Simulation summary

| compound | symmetry | system | functional | result | measured |
|---|---|---|---|---|---|
| SrZnAsI | R-3m | - | r2SCAN+D3(BJ) | CBM effective mass 0.15 m_0 | - |
| ordered Mg0.25Zn0.75S | Pm | - | vdW-DF3-opt1 | computed E_g^dir 2.230 eV | Mg0.25Zn0.75S (alloy, P63mc): band gap 3.95 eV (film, 300 K, optical transmission) |
| tetragonal KN3 | I4/mcm | - | r2SCAN+D3(BJ) | heat of formation -0.24 eV atom⁻¹ | formation enthalpy -1.7 kJ/mol (298 K, tabulated standard enthalpy of formation) |
| AgF2 | P2_1/c | +1% (001) biaxial strain | TASK | near-Fermi-level density of states (DOS, window half-width ≈ 0.2 eV) 0.409 states/eV per atom | - |